Computed values

We ran r²SCAN on YInN2 (space group Pna21) and found that its calculated Kane energy at the minimum direct band gap is 0.11 eV.
When Sr2Zn5Al5 (space group Pmmm) is calculated with r²SCAN with the coupling to phonons, the γ (r2SCAN, with SOC correction if any) is 13.46 mJ/(mol K²).
We ran r²SCAN+rVV10 on monoclinic DyICl2 (space group #12) and found that its shear modulus μ is 6 GPa and its modulus of elasticity is 16 GPa.
When orthorhombic hafnium pentatelluride (space group #63) is calculated with r²SCAN+rVV10, the calculated band gap Eg is 0.00 eV. As measured, it has a band gap of 0.01 eV (single crystal, 15 K, ARPES).